Sr₇FeIr₂O₁₂ (R32) by PBE+U → total magnetic moment per atom 0.18 μB/atom
BaPbHf₂O₆ (P4/mmm) by HSE06@PBE → calculated lowest direct bandgap 4.862 eV
SrNi₅ (P6/mmm) by PBEsol (remark: without LO-TO splitting) → highest phonon wavenumber at q = 0 (without LO–TO splitting) 288 cm^-1
InAl₂N₃ (P3m1) by PBEsol → average volume per atom 12.1 Å³/atom
ordered AlAs₀.₅Sb₀.₅ (P3m1), +4.5% uniaxial strain along [1-100] by PBE → average volume per atom 27.5 Å³/atom
ordered Sn₀.₅Ge₀.₅Sb₂Te₄, freestanding sheet by LDA → m_h* (harmonic average over directions) 0.334 m_0
Ga₂AlPAs₂ (Imm2) by GW (G0W0 from PBEsol) → calculated band gap 1.89 eV
fluorite ZrO₂ by RPBE → average electron effective mass 0.82 m_0
SnCdSSe (P4/mmm) by r2SCAN+rVV10 → average volume per atom 23.3 Å³/atom
Ru₃Co₅Si₈ (Cm) by r²SCAN → electronic DOS in a window of about ±0.4 eV centered on the Fermi energy 0.377 states/eV per atom, spin polarisation in the vicinity of the Fermi level -8.53 %, maximum site-projected spin moment 0.584 μB
MgCu₄Sn (F4̄3m), at 16 GPa by PBE → average volume per atom 13.2 Å³/atom
ZrS₂ (P4₂/nmc) by LDA → average volume per atom 19.6 Å³/atom
CdPbTe₂ (P3m1) by r2SCAN+D3(BJ) (remark: doubtful: it includes the strain energy of another functional's geometry) → E_f -0.36 eV/atom
ordered In₀.₅Al₁.₅O₃ (Cm), -0.5% biaxial strain in the (001) plane by PBE+D3(BJ) → average electron effective mass 0.34 m_0
Fe₃ZnC (Pm3̄m), +0.8% biaxial strain in the (001) plane by CHGNet 0.3.0 (machine-learned potential) → average volume per atom 11.0 Å³/atom
TaW₂CN₂ (P6̄m2) by PBEsol → wavenumber of the lowest-lying optical phonon at the Brillouin zone centre (negative if imaginary) 122.7 cm^-1
half-Heusler HfPdSn by PET-MAD-S 1.6 (machine-learned potential) → polycrystalline P-wave velocity 4.394 km/s, shear sound speed (polycrystalline) 2.401 km/s, Debye temperature from elastic constants 288.8 K
ordered Sc₀.₅In₀.₅N (Pm), -1.5% uniaxial strain along [100] by PET-OMat-S (machine-learned potential) → average volume per atom 12.2 Å³/atom
Zr₃Sn₃N₈ (Imm2) by LDA (remark: doubtful: it includes the strain energy of another functional's geometry) → E_f -0.90 eV/atom
ordered Sc₀.₅Al₀.₅N (R3̄m) by PBE → calculated lowest direct bandgap 2.576 eV
SiGe3O8 (Immm), -2% biaxial strain in the (001) plane by PBE → calculated lowest direct bandgap 2.424 eV
HfZrSiO₆ (P3m1) by r²SCAN → calculated band gap 2.86 eV
Mn₂PI (Cm) by PBE+U → total magnetic moment per atom 0.00 μB/atom
ordered In₀.₅Al₀.₅N (Cm), +0.8% biaxial strain in the (001) plane by PBEsol → longest Al bond length in the first coordination shell 2.000 Å, perpendicular strain ε_⊥ along the (001) normal -0.678 %
ThPd₂H₂ (P6/mmm) by r²SCAN → average volume per atom 13.6 Å³/atom
MgSnO₂ (P4/nmm) by r2SCAN+D3(BJ) → E_f -2.02 eV/atom
ordered Mg₀.₂₅Zn₀.₇₅O (Amm2), -3.6% uniaxial strain along [010] by LDA → calculated band gap 1.12 eV; vs observed: Mg0.25Zn0.75O (alloy, P63mc): band gap = 3.83 eV (film, optical absorption)
hexagonal La₂O₃ (P3̄m1), at 9 GPa by PBE0@PBE → calculated lowest direct bandgap 6.478 eV; vs observed: La2O3 (C-form, Ia-3): optical gap = 5.6 eV (film, onset of strong absorption, UV absorption edge)
PbZrO₃ (Amm2), -1.5% biaxial strain in the (100) plane by PBEsol → wavenumber of the lowest-lying optical phonon at the Brillouin zone centre (negative if imaginary) -90.00 cm^-1
NbPt2Al3 (Pmc21) by LDA → electronic DOS in a window of about ±0.4 eV centered on the Fermi energy 0.448 states/eV per atom
rock-salt CsBr by PBEsol (remark: without LO-TO splitting) → highest phonon wavenumber at q = 0 (without LO–TO splitting) 72 cm^-1; vs observed: CsBr (Pm-3m): highest zone-centre phonon = 76.39 cm⁻¹ (measured phonon dispersion)
ZrSnSe₄, freestanding sheet, -2.4% biaxial strain in its plane by r²SCAN → calculated band gap 0.00 eV